First-principles data

- trigonal HfZrTi2S8 (space group P3m1): HSE06+D3(BJ) computed band gap 1.04 eV
- trigonal Y3PdZn2 (space group P-3m1): OFR2 computed band gap 0.00 eV
- trigonal GeBi4Te7 (space group P-3m1), ε_biax = -3% in the (0001) plane: GLLB-SC computed band gap 1.09 eV [observed: unstrained GeBi4Te7 (P-3m1): band gap = 0.22 eV (0 K, intrinsic conductivity against temperature)]
- tetragonal Ti5Fe (space group P4/mmm): PBEsol computed band gap 0.00 eV
- tetragonal Ga3NP2 (space group I-4m2), under uniaxial strain of -3% in the [001] direction: GLLB-SC computed band gap 1.18 eV
- trigonal MgPb3S4 (space group P3m1): EV93 computed band gap 1.63 eV
- ScGaAl2N4 (space group R3m): PBEsol computed band gap 2.70 eV
- tetragonal Ba5Sb2OSe (space group P4/mmm): HSE06 computed band gap 1.15 eV